First-principles data

Th3P4-type La3Te4; PBEsol; formation energy: -1.62 eV atom⁻¹
SrAgGe2 (Pnma); r2SCAN; formation energy: -0.43 eV atom⁻¹
Ag7MgCd4Ge4S16 (P1); r2SCANh; formation energy: -0.51 eV atom⁻¹
AgAsS2 (R-3); r2SCAN; formation energy: -0.18 eV atom⁻¹
Y3Zn4Al7 (C2/m); r2SCAN; formation energy: -0.45 eV atom⁻¹
CaZnGe (P63/mmc); r2SCAN; formation energy: -0.63 eV atom⁻¹
RuTe2 (Pa-3); r2SCAN+rVV10; formation energy: -0.41 eV atom⁻¹ [experimental value: formation enthalpy = -121.1 kJ/mol (powder, 298.15 K, Knudsen effusion mass spectrometry at 860-1030 K)]
ScPtAl (Pnma); r2SCAN; formation energy: -1.23 eV atom⁻¹
1T-HfSe2 (P-3m1); vdW-DF-cx; formation energy: -1.33 eV atom⁻¹
InNb3O9 (C2/c); r2SCAN; formation energy: -2.56 eV atom⁻¹
KAg7Mg16Al8Te32 (I-42m); HSEsol; formation energy: -0.75 eV atom⁻¹
Sc4TaNb3(PO4)8(SO4)4 (P1); r2SCANh; formation energy: -2.57 eV atom⁻¹